Simulation summary

AlB2N3 (space group Cm), at 2.5 GPa by hybrid DFT (HSE06) => computed smallest direct gap 4.623 eV
monoclinic Br2H3ITe3Th3 (space group Cm, monoclinic), fixed Th3Se3H3IBr2 cell by HISS => computed smallest direct gap 3.045 eV
monoclinic SbScSe3 (space group P21/m, monoclinic) by hybrid DFT (HSE06) => computed smallest direct gap 1.483 eV
rhombohedral strontium zincate (SrZnO2) (space group R-3m, rhombohedral) by r2SCAN+D4 => computed smallest direct gap 3.476 eV [experiment: SrZnO2 (Pnma): band gap 3.95 eV (nanostructure, optical absorption edge)]